{"compound": "Sc3SnC", "space_group": "Pm-3m", "method": "phonons alone in r²SCAN, at 300 K", "electron mean free path λ at 300 K (r2SCAN) [nm]": 8.0}
{"compound": "hexacelsian (BaAl2Si2O8)", "space_group": "P-3c1, #165", "method": "GGA-PBEsol", "calculated VBM–CBM gap [eV]": 4.8}
{"compound": "lithium aluminum carbide (LiAlC)", "space_group": "F-43m, #216", "method": "the Wannier-Mott model (on r²SCAN's masses and permittivity)", "remark": "by the Wannier-Mott model", "calculated exciton binding energy included in the optical gap [eV]": 0.07}
{"compound": "GaN4O4F7", "space_group": "P1, #1", "method": "r²SCAN+D4", "formation energy from the elements [eV atom⁻¹]": -1.1}
{"compound": "cesium silver palladium iodide (Cs2AgPdI5)", "space_group": "Pmm2, #25", "method": "HSE", "calculated minimum direct energy gap [eV]": 1.75}
{"compound": "SrAl2O(BO3)2", "space_group": "R32, #155", "method": "r²SCAN", "volume per atom [Å3/atom]": 14, "measured": "volume = 13.84 Å³/atom (diffraction)"}
{"compound": "Na7(HPO4)2(PO4)", "space_group": "Pmn21, #31", "method": "r²SCAN", "minimum principal piezoelectric strain coefficient for a field along the polar axis [pC/N]": -11.0, "max. thickness-shear k² [%]": 17.9, "maximum e31,f [C m⁻²]": 0.63, "maximum energy harvesting figure of merit e31,f²/ε [GPa]": 6.5}
{"compound": "SrSn2P2", "space_group": "R-3m", "method": "HSE06+D3", "volume per atom [Å3/atom]": 24}